DFT results

GGA-PBEsol gives Cd5S4Te2Zn (No. 1) a V/N of 26.4 Å³/atom.
GGA-PBEsol predicts that BeSb4Si2Zn (No. 82) has a V/N of 25.6 Å³/atom.
optB88-vdW predicts that anatase-type NOTa (ε_biax = -1.5% in the (001) plane) has a V/N of 13.2 Å³/atom. Experiment gives unstrained NOTa (P21/c) a volume of 10.76 Å³/atom (diffraction).
r2SCAN-L gives BaO3Zr (No. 140) a V/N of 14.9 Å³/atom. In the lab, BaO3Zr (Pm-3m) shows a volume of 14.73 Å³/atom (diffraction).
GFN1-xTB (tight binding) predicts that α-Ga2O3 (ε_biax = +1% in the (10-10) plane) has a V/N of 10.5 Å³/atom. In experiments on unstrained Ga2O3 (C2/m), the volume is 10.44 Å³/atom (273 K, diffraction).
GGA-PBEsol predicts that Br6InRbSn (No. 149) has a V/N of 38.3 Å³/atom.
HSE06 hybrid DFT gives Al2GeSSe3Sn (No. 8) a V/N of 24.2 Å³/atom.
HSE06 hybrid DFT gives GeO4Ti (No. 12) a V/N of 10.8 Å³/atom.
HSE06 hybrid DFT gives Co2Mg6Ni3Rh (No. 71) (ε_biax = -2% in the (001) plane) a V/N of 13.3 Å³/atom.
GGA-PBEsol gives NPY10 (No. 10) (ε_biax = +2% in the (001) plane) a V/N of 28.5 Å³/atom.
OFR2 predicts that O2Si (No. 155) (P = 10 GPa) has a V/N of 13.4 Å³/atom. In experiments on O2Si (P3221) at ambient pressure, the volume is 12.56 Å³/atom (diffraction).
vdW-DF3-opt2 predicts that BeGe2MgP4 (No. 82) (ε_biax = -3.6% in the (001) plane) has a V/N of 18.9 Å³/atom.
r2SCAN0 gives As2Li2NaY (No. 164) a V/N of 18.7 Å³/atom.
r2SCAN+rVV10 predicts that GeSe2 (No. 186) (ε_biax = -1.5% in the (0001) plane) has a V/N of 22.5 Å³/atom.
GGA-PBEsol predicts that LuO4W (No. 13) (ε_biax = +0.8% in the (010) plane) has a V/N of 11.7 Å³/atom.
r2SCAN meta-GGA predicts that Ag4TiTe2S2 (C2) has a V/N of 25.5 Å³/atom.
DFT-LDA predicts that As4CuHf2 (No. 115) has a V/N of 17.5 Å³/atom.
r2SCAN meta-GGA gives Ra2YAsO6 (Fm-3m) a V/N of 14.3 Å³/atom.
BLYP predicts that GeSc (No. 63) has a V/N of 20.3 Å³/atom.
MACE-MPA-0 (machine-learned potential) gives AgYZn4 (No. 191) a V/N of 18.0 Å³/atom.
SevenNet-0+D3(BJ) (machine-learned potential) gives Al2Bi3GaH3Rb3 (No. 146) (+2% strain applied along the [1-100] axis) a V/N of 28.7 Å³/atom.
r2SCAN meta-GGA predicts that CaGa2PdPt (No. 119) has a V/N of 18.6 Å³/atom.
GGA-PBEsol predicts that Al2As3Ga (No. 119) (-1% strain applied along the [001] axis) has a V/N of 22.7 Å³/atom.
rMS-RPBEl gives CaPt2GaSi (I4mm) a V/N of 18.0 Å³/atom.
PET-OMat-S (machine-learned potential) predicts that CTa2Zr (No. 65) has a V/N of 16.4 Å³/atom.
r2SCAN meta-GGA gives HfPd3Se5 (No. 146) a V/N of 19.9 Å³/atom.
GGA-PBEsol predicts that Al2WZn (No. 119) (ε_biax = +1% in the (001) plane) has a V/N of 14.6 Å³/atom.
r2SCAN+rVV10 gives Al2GaGe3P3S3 (No. 157) a V/N of 22.0 Å³/atom.
r2SCAN meta-GGA gives ordered Al0.6In0.4As (No. 44) a V/N of 24.9 Å³/atom.
r2SCAN+D3(BJ) gives S (No. 63) (P = 8 GPa) a V/N of 18.9 Å³/atom. Experimentally, S (Fddd) at ambient pressure has a volume of 25.76 Å³/atom (298 K, diffraction).
r2SCAN meta-GGA predicts that LaAu4Zn (F-43m) has a V/N of 20.5 Å³/atom.
BEEF-vdW gives NiSn (No. 63) a V/N of 17.0 Å³/atom. Experiment gives NiSn (P63/mmc) a volume of 18.18 Å³/atom (diffraction).